Computed values

Crystal & Space group & Case & Theory & Result & lab value \\
\hline
C8H22N2O20 & P-1 & - & rVV10 & lattice constant a 6.205 Å; lattice constant b 7.194 Å; lattice constant c 10.46 Å; density 1.702 g/cm³; mean distance to the nearest neighbour 1.110 Å; shortest distance from C to its first shell of neighbours 1.237 Å & a = 6.237, b = 7.194, c = 10.475 Å (single crystal, 100 K, single-crystal X-ray diffraction, on the paper's own axes) \\
Mg3Cu2Zn2P4 & P-3m1 & - & DFT-r2SCAN & volume 16 Å³/atom & - \\
Y2Ag & P-62m & pressurized to 1 GPa & DFT-r2SCAN & change in volume -1.691 % & - \\
Sr2OTe & P4/nmm & pressurized to 8 GPa & evGW0@r2SCAN & onset of strong absorption (10 per μm) 4.257 eV; reflectance at 589 nm 14.75 %; refractive index at 589 nm 2.247; extinction coefficient at 589 nm 0.000; refractive index at 193 nm 2.472; extinction coefficient at 193 nm 1.264 & - \\
B7P3As2Sb2 & R3m & - & GFN1-xTB (tight binding) & computed smallest direct gap 1.527 eV & - \\
C6Br6 & P21/c & -0.75% equibiaxial strain in (100) & HSE06+D3 & mean electron mass 0.61 m_e & - \\
MnAu5 & Pmmn & no spin & DFT-r2SCAN & volume 17 Å³/atom & - \\
TaIrCu4 & F-43m & - & SCAN+rVV10 & volume 12 Å³/atom & - \\